| Crystal | Symmetry | Case | Method | Remark | Result | measured |
|---|---|---|---|---|---|---|
| ordered GaP₀.₂₅As₀.₂₅Sb₀.₅ | I4̄ | - | PET-MAD-S 1.6 (machine-learned potential) | - | lowest zone-centre optic mode frequency (negative when imaginary) 72.70 cm^-1; κl,avg (300 K) 20.80 W/(m K); phonon thermal conductivity κph in the plane normal to c at 300 K 21.71 W/(m K); c-axis lattice thermal conductivity at 300 K 18.97 W/(m K); mean κ_lat of the monoisotopic crystal at T = 300 K 21.30 W/(m K) | - |
| Nb₂Ta₂CN | Pm | - | PBEsol | - | formation energy -0.80 eV/atom | - |
| zircon-type yttrium orthovanadate | - | - | r2SCAN | - | volume per atom 13.3 Å³/atom | volume 13.28 Å³/atom (diffraction) |
| rubidium potassium fluoride (RbK₂F₃) | Immm | - | LDA | - | volume per atom 19.2 Å³/atom | - |
| PdRbO₆Br | P312 | same cell size and shape as CsPdO₆Br | r2SCAN | - | mean distance to the closest neighbouring atom 1.965 Å; average nearest-neighbor distance at the 6-coordinate Rb site 3.005 Å | - |
| ordered Ga₀.₅Al₁.₅NSb | P3m1 | - | optB88-vdW | - | near-Fermi-level density of states (DOS, window half-width ≈ 0.2 eV) 0.263 states/eV per atom | - |
| RuAsTe | P2₁/c | - | PET-MAD-S 1.6 (machine-learned potential) | - | volume per atom 19.9 Å³/atom | - |
| calcium scandium antimonide (CaScSb) | I4/mmm | - | LDA | - | formation energy -0.91 eV/atom | - |
| ordered Sn₀.₅Ge₀.₂₅Si₀.₂₅ | P4̄m2 | - | PBEsol | - | stiffness matrix element C44 41.34 GPa; polycrystalline Poisson's ratio ν (Hill average) 0.254; theoretical Vickers hardness (Hv, empirical model) 5.008 GPa; longitudinal wave speed cL in a polycrystal 4.454 km/s; polycrystalline transverse sound velocity 2.558 km/s; Debye temperature from elastic wave velocities 279.6 K | - |
| SnZn₂Se₃S | Cm | - | r2SCAN | - | volume per atom 25.0 Å³/atom | - |
| Ti4InAlC2 | P-6m2 | - | PBEsol | - | near-Fermi-level density of states (DOS, window half-width ≈ 0.2 eV) 0.316 states/eV per atom; arithmetic mean of the Voigt and Reuss shear moduli 112.8 GPa; Young's modulus (Voigt–Reuss–Hill average) 267.9 GPa; stiffness matrix element C11 312.5 GPa; stiffness matrix element C12 70.45 GPa; stiffness matrix element C13 62.40 GPa | - |
| BeCdGeS3O | P1 | +2% biaxial strain in the (010) plane, other dimensions held | PBEsol | without LO-TO splitting | highest phonon wavenumber at q = 0 (without LO–TO splitting) 769 cm^-1 | - |
| LiScBaSSe₂ | Cmcm | (100) in-plane biaxial strain of +1% | HISS | - | calculated band gap 2.51 eV | - |
| Sc-Pt-In compound Sc₃Pt₂In | P4/mmm | - | MACE-MPA-0 (machine-learned potential) | - | formation energy -0.97 eV/atom | - |
| CdAgPO₄ | I4̄ | same cell size and shape as NaCdPO₄ | evGW0@r²SCAN | - | calculated band gap 4.13 eV | - |
| Zn6S5Te | P3m1 | - | PBEsol | - | lowest zone-centre optic mode frequency (negative when imaginary) 31.39 cm^-1; κl,avg (300 K) 11.44 W/(m K); phonon thermal conductivity κph in the plane normal to c at 300 K 13.42 W/(m K); mean κ_lat of the monoisotopic crystal at T = 300 K 12.08 W/(m K) | - |
| cesium calcium phosphide (CsCaP) | P4/nmm | (001) in-plane biaxial strain of +0.5% | BEEF-vdW | - | volume per atom 36.1 Å³/atom | - |
| magnesium gallium lead nitride (MgGa₂PbN₄) | I4̄2m | - | r2SCAN | - | calculated lowest direct bandgap 0.882 eV | - |
| titanium palladium germanide (TiPdGe) | P6̄2m | under uniaxial strain of +0.5% in the [112̄0] direction | PBEsol | - | lowest zone-centre optic mode frequency (negative when imaginary) 85.83 cm^-1 | - |
| Ba-Rh-Cu compound BaRh₂Cu | R3̄m | - | PBEsol | doubtful | Drude plasma frequency for light polarized along c 0.545 eV | - |
| HgZn4Se4Te | Imm2 | - | DSH | - | calculated lowest direct bandgap 1.716 eV | - |
| AlB2-type chromium diboride | - | - | PBEsol | - | magnetization M 0.19 μB per atom | - |
| LaLu3N2Se2F2 | Cm | -1% biaxial strain in the (010) plane | PBEsol | without LO-TO splitting | highest phonon wavenumber at q = 0 (without LO–TO splitting) 592 cm^-1 | - |
| Nb4N4SO3 | P1 | - | r2SCAN | - | volume per atom 11.7 Å³/atom | - |